First-principles data

* tetragonal CaZn4Se5 [I-4m2, No. 119]: hybrid DFT (HSE06) ρ_calc 4.576 g/cm3, mean distance to the closest neighbouring atom 2.515 Å, lattice parameter a 4.114 Å, c 29.87 Å, mean bond length between the Ca site and its 4 nearest neighbours 2.797 Å
* orthorhombic HfO2 [Pbcn, No. 60]: DFT (r2SCAN) ρ_calc 9.508 g/cm3, mean distance to the closest neighbouring atom 2.036 Å, lattice parameter a 4.903 Å, unit cell dimension b 5.742 Å, c 5.223 Å, mean bond length between the Hf site and its 6 nearest neighbours 2.095 Å [experiment: HfO2 (tetragonal, P42/nmc): density = 10.01 g/cm³ (high-temperature phase)]
* monoclinic La4CSeS2 [P2/m, No. 10]: DFT (r2SCAN) ρ_calc 5.806 g/cm3, mean distance to the closest neighbouring atom 2.849 Å, lattice parameter a 7.166 Å, unit cell dimension b 4.112 Å, c 7.295 Å, conventional unit cell angle β 109.0 deg
* zircon-type ScVO4: DFT (r2SCAN) ρ_calc 3.748 g/cm3, mean distance to the closest neighbouring atom 1.778 Å, lattice parameter a 6.798 Å, c 6.132 Å, average distance d_avg from Sc to the 8 nearest atoms 2.251 Å [experiment: density = 3600 kg/m³, a = 6.779, c = 6.132 Å (powder X-ray diffraction)]
* ZnZr2Ti [P4/mmm]: DFT (r2SCAN) ρ_calc 6.286 g/cm3, mean distance to the closest neighbouring atom 2.942 Å, lattice parameter a 3.171 Å, c 7.770 Å, mean bond length between the Zn site and its 12 nearest neighbours 3.001 Å
* SrCa3Rh6Mg2 [R3m]: DFT (r2SCAN) ρ_calc 6.399 g/cm3, mean distance to the closest neighbouring atom 2.794 Å, lattice parameter a 5.565 Å, c 25.36 Å, average distance d_avg from Ca to the 16 nearest atoms 3.219 Å, average distance d_avg from Sr to the 16 nearest atoms 3.238 Å
* Na2NiPd2Se4 [Fmmm]: DFT (r2SCAN) ρ_calc 5.234 g/cm3, mean distance to the closest neighbouring atom 2.533 Å, lattice parameter a 5.978 Å, unit cell dimension b 11.12 Å, c 12.09 Å, average distance d_avg from Pd to the 4 nearest atoms 2.465 Å
* orthorhombic Fe9Sn2Si [Immm, No. 71]: DFT (PBEsol) ρ_calc 8.737 g/cm3, mean distance to the closest neighbouring atom 2.429 Å, lattice parameter a 4.056 Å, unit cell dimension b 5.921 Å, c 12.16 Å, average distance d_avg from Sn to the 8 nearest atoms 2.575 Å
* tetragonal K2TeCl4 [I4/mmm, No. 139]: DFT (r2SCAN) ρ_calc 2.639 g/cm3, mean distance to the closest neighbouring atom 2.805 Å, lattice parameter a 7.335 Å, c 8.133 Å, d_avg (Cl site to first-shell neighbours) 2.609 Å
* rhombohedral ScGeSe3 [R-3, No. 148]: r2SCAN+D3(BJ) ρ_calc 4.756 g/cm3, mean distance to the closest neighbouring atom 2.436 Å, lattice parameter a 6.566 Å, c 19.89 Å, average distance d_avg from Ge to the 4 nearest atoms 2.360 Å
* rhombohedral SrCaNCl [R-3m, No. 166]: DFT (r2SCAN) ρ_calc 3.517 g/cm3, mean distance to the closest neighbouring atom 2.643 Å, lattice parameter a 3.763 Å, c 40.92 Å, minimum pair distance r_min around Ca sites 2.482 Å
* CaHfO3 [Cmcm]: hybrid DFT (HSE06) ρ_calc 7.087 g/cm3, mean distance to the closest neighbouring atom 2.131 Å, lattice parameter a 3.152 Å, unit cell dimension b 10.40 Å, c 7.625 Å, average distance d_avg from Hf to the 6 nearest atoms 2.095 Å
* HfZr5Ga3O3 [Cm]: DFT (r2SCAN) ρ_calc 7.814 g/cm3, mean distance to the closest neighbouring atom 2.442 Å, lattice parameter a 5.451 Å, unit cell dimension b 9.447 Å, c 7.580 Å, conventional unit cell angle β 103.8 deg
* Sr2CdTeO6 [Fm-3m]: hybrid DFT (HSE06) ρ_calc 6.102 g/cm3, mean distance to the closest neighbouring atom 2.134 Å, lattice parameter a 8.226 Å, mean bond length between the Sr site and its 12 nearest neighbours 2.912 Å
* rhombohedral TaZrCN [R3m, No. 160]: DFT (r2SCAN) ρ_calc 10.62 g/cm3, mean distance to the closest neighbouring atom 2.233 Å, lattice parameter a 3.197 Å, c 15.80 Å, mean bond length between the Zr site and its 6 nearest neighbours 2.310 Å
* rhombohedral LaNiAuGa [R3m, No. 160]: DFT (r2SCAN) ρ_calc 9.424 g/cm3, mean distance to the closest neighbouring atom 2.688 Å, lattice parameter a 4.306 Å, c 15.28 Å, mean bond length between the Au site and its 10 nearest neighbours 2.883 Å